| compound | space group | case | functional | remark | result | expt. |
|---|---|---|---|---|---|---|
| HgInH2O2 | C2, #5 | - | AM05 | - | D(E) averaged from about 0.2 eV below to about 0.2 eV above EF 0.167 states/eV per atom | - |
| MoW7 | P-4m2, #115 | -1% uniaxial strain parallel to [110] | EAM (force field) | - | strain energy per atom 1.672 meV atom⁻¹; σ_uniaxial (tensile > 0) -3.216 GPa | - |
| TlSe-type thallium indium sulfide | I4/mcm, #140 | +4.5% shear, axes [001] and [100] | PET-OMAD-S (machine-learned potential) | without LO-TO splitting | maximum zone-center phonon frequency (no LO-TO splitting) 329 cm^-1 | - |
| B1-MoN | Fm-3m | - | BLYP | - | V/N 11 Å^3/atom | MoN (P63mc): volume = 10.01 Å³/atom (diffraction) |